First-principles data

r²SCAN predicts that LuZrFe8B2 [P6/mmm] has a calculated band gap E_g of 0.00 eV.

r²SCAN gives TlCuCd3Zn7Co2S13 [Cm] a net magnetization of 0.00 μ_B/atom.

r²SCAN predicts that Ti2CrFe2Ga [C2/m] has an atomic volume of 13.6 A^3/atom.

r²SCAN+rVV10 gives La2LuB3N6 [P-1] a mass density of 6.69 g/cm^3, an energy relative to competing phases of 51 meV atom⁻¹ and a cohesive energy per atom of 6.68 eV per atom.

rev-vdW-DF2 gives Rb3TaS6 [P2_1] a net magnetization of 0.00 μ_B/atom.

r²SCAN gives NiGa3O3 [Pm] an atomic volume of 11.1 A^3/atom.

r²SCAN predicts that Co7Pt [Fm-3m] has a G-modulus of 100 GPa and a Young modulus of 260 GPa.

r²SCAN+U predicts that ordered K0.5Li0.5V2O4 [C2/m] has an enthalpy of formation of -2.42 eV per atom.

r²SCAN gives SmAgUO5 [P21/c] an atomic volume of 14.9 A^3/atom.

r²SCAN gives MoMnRuIr5 [Amm2] an enthalpy of formation of -0.27 eV per atom.

HSE06 gives RhOCl [P6_3mc] a calculated E_g (direct) of 2.47 eV.

r²SCAN predicts that SrZnSn5 [R3m] has a mass density of 5.50 g/cm^3, an energy relative to competing phases of 74 meV atom⁻¹, a cohesive energy per atom of 2.99 eV per atom and a total DOS at the Fermi energy of 0.12 per eV per atom.

HSE06 predicts that Cs2O [Fm-3m] has a calculated E_g (direct) of 2.96 eV. Measurements on Cs2O (R-3m) find a smallest direct gap of 2.2 eV (powder, 4.2 K, optical absorption).

HSE06 predicts that Ca2RuSbO7 [Imma] has a calculated E_g (direct) of 2.40 eV, a mass density of 5.08 g/cm^3 and an energy relative to competing phases of 17 meV atom⁻¹.

r²SCAN+U predicts that Ge3MoO6 [P312] has an atomic volume of 13.8 A^3/atom.

PBEsol+DMFT at 600 K with a fixed double counting, paramagnetic predicts that Cr6PdGa4 [Cmc21] has a DMFT gap in the paramagnetic phase of 0.0 eV, a maximum instantaneous local moment along a single axis (DMFT) of 4.06 μ_B and a maximum single-axis long-lived local moment of the paramagnetic phase from DMFT of 3.89 μ_B.